Calculations on caesium chloride in Fm-3m, cubic (using the RbCl cell parameters) with HSE06@PBE yield a computed band gap of 6.37 eV. Experiment gives unstrained CsCl (Pm-3m) a band gap of 8.3 eV.